Computed values

Formula & Symmetry & System & experimental value & Method & Remark & Result \\
\hline
orthorhombic PbAl2HfO6 & Imm2 & - & - & GGA-PBE & - & crystallographic density D_x 8.175 g cm⁻³; average nearest-neighbor distance ⟨d_NN⟩ 1.984 angstrom; unit cell dimension a 5.452 angstrom; b 7.538 angstrom; lattice parameter c 5.295 angstrom; average Pb-site bond length (5 nearest neighbors) 2.518 angstrom \\
L11 CoPt & - & - & CoPt (P4/mmm): volume 13.34 Å³/atom (diffraction) & GGA-PBE & - & volume per atom 13.6 Å³/atom \\
Li3Au5 & P3m1 & - & - & PET-OMat-S (machine-learned potential) & - & C44 12.66 GPa \\
monoclinic Sn2Ge3Si3 & Cm & +2.4% uniaxial strain along [100] & - & GGA-PBEsol & - & electronic DOS in a window of about ±0.4 eV centered on the Fermi energy 0.075 states/eV per atom; strain energy E_s 5.284 meV atom⁻¹; uniaxial stress (tension positive) 2.822 GPa \\
PbLa2TiO6 & R32 & at 6 GPa & - & r²SCAN & - & unit cell dimension a 6.073 angstrom; lattice parameter c 15.14 angstrom; crystallographic density D_x 6.477 g cm⁻³; average nearest-neighbor distance ⟨d_NN⟩ 2.088 angstrom; average La-site bond length (6 nearest neighbors) 2.385 angstrom \\
PbGeCTe & - & 2D sheet, -2% biaxial strain in its plane & - & rSCAN & doubtful & WF 3.10 eV \\
PbCl2 & - & sheet, +4.5% biaxial strain in its plane & - & GGA-PBE & - & frequency of the lowest Γ-point optical mode (negative values denote imaginary frequencies) 53.49 cm-1 \\
trigonal InGaN2 & P3m1 & +3% biaxial strain in the (0001) plane & In0.5Ga0.5N (alloy, wurtzite, P63mc): band gap 1.75 eV (film, 295 K, optical absorption) & HSE06@PBE & - & calculated bandgap energy 1.21 eV \\
orthorhombic CrFe2 & Fmmm & -0.5% biaxial strain in the (001) plane & - & MEAM (force field) & - & strain energy E_s 0.666 meV atom⁻¹; mean in-plane stress σ_∥ (positive = tensile) -1.831 GPa \\
rhombohedral Al2CS & R3m & - & - & GGA-PBE & doubtful & directionally averaged hole effective mass (harmonic mean) 0.482 m₀ \\
monoclinic Co3PdTe4 & P2/m & -1.2% biaxial strain in the (100) plane & - & MACE-MPA-0 (machine-learned potential) & - & strain energy E_s 3.388 meV atom⁻¹; mean in-plane stress σ_∥ (positive = tensile) -2.403 GPa \\
trigonal CaAl2Si2 & P-3m1 & - & volume 21.11 Å³/atom (diffraction) & GGA-PBE & - & volume per atom 21.2 Å³/atom \\
CdZnSc4O8 & F-43m & - & - & GGA-PBEsol & without LO-TO splitting & ω_max(Γ) 648 cm-1 \\
ScBa2NbO6 & P4/mmm & +4.5% biaxial strain in the (001) plane & - & GGA-PBEsol & - & strain energy E_s 52.52 meV atom⁻¹; mean in-plane stress σ_∥ (positive = tensile) 12.54 GPa \\
orthorhombic Mg5ZnO6 & Cmmm & -1% biaxial strain in the (001) plane & - & PET-OMat-S (machine-learned potential) & - & strain energy E_s 1.805 meV atom⁻¹; mean in-plane stress σ_∥ (positive = tensile) -3.035 GPa \\
orthorhombic Ti2SiGeO8 & Immm & +1% biaxial strain in the (001) plane & - & r²SCAN & - & electron band mass 0.73 m₀ \\